First-principles data

compound; space group; case; method; remark; result; measured
C3 Ge3 Si4; R3m; +4.5% strain along [11-20], no Poisson relaxation; GGA-PBEsol; -; "mean density of states in a window of roughly ±0.2 eV centred on EF 0.171 states/eV per atom; E(ε) − E(0) 15.04 meV atom⁻¹; axial stress under uniaxial loading (tensile positive) 7.194 GPa"; -
Au1 Ba2 Cu1 P2; P-6m2; at 6 GPa; MS2; -; mean density of states in a window of roughly ±0.2 eV centred on EF 0.158 states/eV per atom; -
Cd2 O1 Se1; P4/nmm; in the unit cell of Ca2OSe; r2SCAN meta-GGA; -; mean density of states in a window of roughly ±0.2 eV centred on EF 0.189 states/eV per atom; -
A15 Cr3Si; -; +3% equibiaxial strain in (001); HSE03; -; mean density of states in a window of roughly ±0.2 eV centred on EF 0.505 states/eV per atom; -
C15b MgLaNi4; -; -; GGA-PBEsol; -; mean density of states in a window of roughly ±0.2 eV centred on EF 0.976 states/eV per atom; -
ordered Cd0.125Zn0.875; Fm-3m; -; GAM; -; mean density of states in a window of roughly ±0.2 eV centred on EF 0.343 states/eV per atom; -
Cr1 Ti2 Zn1; P4/mmm; -; r2SCAN meta-GGA; -; "mean density of states in a window of roughly ±0.2 eV centred on EF 0.910 states/eV per atom; average vF 2.820 10⁵ m/s"; -
NiIr5; Cmmm; +2% biaxial strain in the (001) plane; DFT-LDA; -; mean density of states in a window of roughly ±0.2 eV centred on EF 1.290 states/eV per atom; -
A15 W; -; -1.5% strain along [110], no Poisson relaxation; GGA-PBEsol; doubtful; mean density of states in a window of roughly ±0.2 eV centred on EF 0.367 states/eV per atom; -
Cd3 Ga3 Ge2 Pt1; P-62m; at 3 GPa; HSE06 hybrid DFT; doubtful; mean density of states in a window of roughly ±0.2 eV centred on EF 0.258 states/eV per atom; -
Co1 La2 Pb4 Ru3; P-4m2; -; optB88-vdW; -; mean density of states in a window of roughly ±0.2 eV centred on EF 0.654 states/eV per atom; -
Cu1 F6 Ge1; R-3; -; WC; -; "mean density of states in a window of roughly ±0.2 eV centred on EF 0.590 states/eV per atom; DOS spin polarization near EF -100 %; maximum spin magnetic moment on a single atom 0.737 Bohr magnetons"; -
Cd1 S2 Sn1; P-3m1; in the unit cell of SnHgS2; MVS; -; "mean density of states in a window of roughly ±0.2 eV centred on EF 0.203 states/eV per atom; average vF 4.655 10⁵ m/s"; -
C2 Hf4 In1 Sb1; P-6m2; at 7.5 GPa; TPSS; doubtful: the average over energy may be far from the value at the Fermi level itself, and can even change the other way; mean density of states in a window of roughly ±0.2 eV centred on EF 0.324 states/eV per atom; -
Co1 Ni1; R-3m; at 9 GPa; r2SCAN meta-GGA; -; "mean density of states in a window of roughly ±0.2 eV centred on EF 0.972 states/eV per atom; average vF 3.874 10⁵ m/s; DOS spin polarization near EF -73.45 %; maximum spin magnetic moment on a single atom 1.846 Bohr magnetons"; Co1 Ni1 (alloy, Fm-3m) at ambient pressure: ordered moment 1.8 μB (for Co, neutron diffuse scattering)
ordered CsRbHgP0.5As0.5; Pm; -; rSCAN; -; mean density of states in a window of roughly ±0.2 eV centred on EF 0.163 states/eV per atom; -
Co3 Fe1 Mn1 Ni3; P4mm; +3.6% equibiaxial strain in (001); SCAN; -; "mean density of states in a window of roughly ±0.2 eV centred on EF 0.642 states/eV per atom; DOS spin polarization near EF -55.35 %; maximum spin magnetic moment on a single atom 3.447 Bohr magnetons"; -
isoferroplatinum (FePt3); -; -0.8% equibiaxial strain in (001); SCAN+rVV10; not the ground state; "mean density of states in a window of roughly ±0.2 eV centred on EF 0.806 states/eV per atom; average vF 4.253 10⁵ m/s; DOS spin polarization near EF -20.27 %; maximum spin magnetic moment on a single atom 3.499 Bohr magnetons; E(ε) − E(0) 2.289 meV atom⁻¹; mean biaxial stress (tension positive) -3.092 GPa"; unstrained FePt3 (Cu3Au type, Pm-3m): ordered moment 3.3 μB (for Fe, 0 K, saturation moment)
BaGaSiF; P4/nmm; -; HSE06 hybrid DFT; -; mean density of states in a window of roughly ±0.2 eV centred on EF 0.082 states/eV per atom; -
Al3 Cu2 Eu1; P6/mmm; -; r2SCAN meta-GGA; doubtful; mean density of states in a window of roughly ±0.2 eV centred on EF 0.905 states/eV per atom; -
Al1 As2 Ga4 N3; Cm; in the unit cell of In4AlN3As2; GGA-PBEsol; doubtful: a control may not isolate what it is meant to, or may not be quite as described; mean density of states in a window of roughly ±0.2 eV centred on EF 0.108 states/eV per atom; -
Ag1 Pd4 W1; Pmmm; -; r2SCAN meta-GGA; -; mean density of states in a window of roughly ±0.2 eV centred on EF 0.493 states/eV per atom; -
PdSi2; I4/mmm; -; HSE06 hybrid DFT; -; "mean density of states in a window of roughly ±0.2 eV centred on EF 0.332 states/eV per atom; average vF 9.417 10⁵ m/s"; -
VHg; R-3m; -; vdW-DF-cx; not the ground state; "mean density of states in a window of roughly ±0.2 eV centred on EF 1.129 states/eV per atom; average vF 2.775 10⁵ m/s; DOS spin polarization near EF 8.52 %; maximum spin magnetic moment on a single atom 0.554 Bohr magnetons"; -